Cs2Li2ZrSe4 (C222), neutral Li vacancy (site 2 of 2), 36-atom cell, from the pure elements
functional: DFT (PBEsol)
defect formation energy: 3.06 eV

BaSeS (No. 63), two-dimensional structure, 3 layers
functional: rVV10
cleavage energy: 0.49 J/m2

MgTiO3 (P-1), (010) surface, 9.7 Å film
functional: DFT (r2SCAN)
ionization energy: 7.56 eV

BeHg3Te4 (I-42m), (100) surface, 6.3 Å film
functional: DFT (r2SCAN)
ionization energy: 5.51 eV

Y6Rh2Al5InGe4 (Amm2)
functional: GAM
density of states within about 0.4 eV of the Fermi level: 0.356 states/eV per atom

CrRh2Se4 (chromium rhodium selenide) (No. 2), neutral Rh vacancy, 28-atom cell, from the pure elements
functional: MACE-MPA-0 (machine-learned potential)
defect formation energy: 0.51 eV

ScBiS2 (P1), neutral H interstitial, 32-atom cell, from the pure elements
functional: hybrid DFT (HSE06)
remark: doubtful: the cell isn't fully relaxed
defect formation energy: 0.52 eV

MgNbRuAl (F-43m), (110) surface, 17.7 Å film
functional: hybrid DFT (HSE06)
work function: 4.20 eV

Cd2Zn3S2Se3 (No. 44)
functional: DFT (PBEsol)
remark: without LO-TO splitting
top optical phonon: 297 cm-1

Pt-Cu compound Pt7Cu2 (No. 162), neutral Pt vacancy (next to 6 Cu and 6 Pt), 27-atom cell, Pt-rich
functional: DFT (r2SCAN)
defect formation energy: 1.20 eV

KLaTa2O6 (potassium lanthanum tantalum oxide) (No. 225), Sr-for-K substitution, 1 in 4
functional: hybrid DFT (HSE06)
substitution energy: -0.31 eV

Hf4NbN4 (hafnium niobium nitride) (No. 87), neutral Nb vacancy, 36-atom cell
functional: hybrid DFT (HSE06)
density of states within about 0.4 eV of the Fermi level: 0.235 states/eV per atom

Ni-Cu-Al compound Ni2Cu2Al3 (No. 160)
functional: DFT (r2SCAN)
density of states within about 0.2 eV of the Fermi level: 0.502 states/eV per atom

Hf6InSb (hafnium indium antimonide) (No. 200)
functional: DFT (r2SCAN)
lattice constant a: 5.558 Å

KSnH (potassium tin hydride) (No. 11), (010) surface plane, 6.9 Å film
functional: hybrid DFT (HSE06)
ionization energy: 3.09 eV

Y-Rh compound YRh7 (No. 225), neutral Y vacancy, 32-atom cell, Y-rich
functional: PET-OMat-S (machine-learned potential)
defect formation energy: 3.32 eV

orthorhombic AgCNS (Pnnm), V substituting for Ag, 1 in 8
functional: DFT (PBEsol)
calculated widest gap near the Fermi level: 0.911 eV
calculated gap between filled and empty levels: 0.404 eV
experimental value: AgCNS (C2/c): band gap 3.4 eV (powder, nanostructure, diffuse reflectance)

Ti-W compound TiW7 (No. 229), neutral W vacancy (next to 8 W), 32-atom cell, W-rich
functional: DFT (PBEsol)
defect formation energy: 4.59 eV

CaAlSiN3 (P21)
functional: DFT-LDA
mean electron mass: 1.11 m_e

Co-Ag-Cu compound CoAg2Cu (No. 160)
functional: DFT (r2SCAN)
density of states within about 0.2 eV of the Fermi level: 0.459 states/eV per atom
mean Fermi velocity: 6.036 10⁵ m/s
spin polarisation near the Fermi level: -41.24 %
largest spin moment on one atom: 2.065 μB

CaNbRh2 (P4/mmm), (110) surface, 11.1 Å film
functional: hybrid DFT (HSE06)
work function: 3.53 eV

MgCrP2O7 (No. 5)
functional: revTPSS
calculated gap between filled and empty levels: 1.094 eV

Rh-Ni compound RhNi3 (No. 221), (111) surface plane, 4.1 Å film
functional: DFT (PBEsol)
mean distance to the nearest neighbour: 2.456 Å
distance between the film's outermost nuclei: 2.026 Å
shortest distance between two atoms: 2.448 Å

La2PtPd3Al4 (P-4m2)
functional: hybrid DFT (HSE06)
density of states within about 0.4 eV of the Fermi level: 0.606 states/eV per atom

ZrNbSb (zirconium niobium antimonide) (No. 139), (001) surface plane, 14.9 Å film
functional: DFT (r2SCAN)
density of states within about 0.2 eV of the Fermi level: 0.614 states/eV per atom

In3GaAs3Sb (No. 1)
functional: TM
calculated gap between filled and empty levels: 0.000 eV

YI3 (yttrium iodide), La-for-Y substitution in a sheet, 1 in 8
functional: hybrid DFT (HSE06)
electron affinity: 3.15 eV

Hf2PtSe4Te2 (No. 8), two-dimensional structure, 2 layers
functional: HISS
calculated smallest direct gap: 1.018 eV

Ta2Nb4As3P3 (No. 5)
functional: r²SCAN0
calculated gap between filled and empty levels: 0.142 eV

LiTaO2 (lithium tantalum oxide) (No. 194), (11-20) surface plane, 5.8 Å film
functional: DFT (r2SCAN)
ionization energy: 3.03 eV

MgTe (magnesium telluride) (No. 59), (010) surface plane, 21.0 Å film
functional: SCAN+rVV10
calculated smallest direct gap: 2.894 eV
experimental value: bulk MgTe (F-43m): band gap 3.6 eV

Al8N4AsP3 (No. 8)
functional: DFT (r2SCAN)
volume: 14.8 Å³/atom